When Rb2TlAuS2 (C2/c) is calculated with r2SCAN+rVV10, the E_f is -0.82 eV per atom.
When Li2Ni3CoO8 (Cm) is calculated with r2SCAN+U, the E_f is -1.18 eV per atom.
When MnNb2TeS3 (Pc) is calculated with r2SCAN+rVV10, the current spin polarization along the optimal direction is 0.0 %, the largest altermagnetic splitting between spin-up and spin-down bands is 0.00 eV, the average AM spin splitting is 0.000 eV and the E(lowest non-altermagnetic order) − E(lowest altermagnetic order) is -2.7 meV per magnetic atom.
Measurements on B6 Ba2 Ca1 O12 (R-3) find an optical gap of 6.97 eV (single crystal, UV transmission cutoff). When B6 Ba2 Ca1 O12 (R-3) is calculated with G0W0 with the Bethe-Salpeter equation (from r2SCAN) (remark: estimated for the indirect exciton, with the direct one at 7.45 eV), the computed optical gap E_opt from G_0W_0 plus the Bethe-Salpeter equation is 7.11 eV.